Simulation summary

In the lab, unstrained MgTe (phase not stated) shows a band gap of 3.49 eV. With DFT (PBEsol), we obtain for MgTe (space group P4₂/mnm) (uniaxially strained by -0.5% along [100]) a theoretical VBM–CBM gap of 2.33 eV.
Calculations on RuCuAl2 (space group P4/mmm) with BEEF-vdW (remark: without LO-TO splitting) yield a highest-frequency Γ mode without LO–TO splitting of 393 cm⁻¹.
With M06-2X, we obtain for SnRaLiNaTe₄ (space group I-4) a theoretical minimum vertical band gap of 4.037 eV and a median optical excitation energy of 7.723 eV.
Experiment gives unstrained Co3Si (P63/mmc) a = 4.98, c = 4.07 Å (powder). With r2SCAN meta-GGA, we obtain for Co₃Si (space group P6₃/mmc) (uniaxially strained by -3% along [1-100]) a cell parameter a of 4.796 Å, a lattice parameter c of 3.931 Å, a density of 8.517 g/cm3, a mean nearest-neighbour distance of 2.392 Å, a shortest Co–X distance (X in the first shell) of 2.391 Å and a maximum distance from Co to its first-shell neighbors of 2.475 Å.
Calculations on Al₄GaInAs₄P₂ (space group Cm) with MACE-MPA-0+D3(BJ) (machine-learned potential) (remark: without LO-TO splitting) yield a highest-frequency Γ mode without LO–TO splitting of 411 cm⁻¹.
With HSE06 hybrid DFT, we obtain for PbTaNO2 (space group P4mm) (on the lattice of CaTaNO2) a theoretical VBM–CBM gap of 1.90 eV.
Calculations on Au3In4Sn (space group P4mm) with r2SCAN meta-GGA yield an average volume per atom of 22.6 A^3/atom.
Calculations on LiRbSiF₆ (space group P312) with PET-MAD-S 1.6 (machine-learned potential) yield an E_f of -3.40 eV per atom.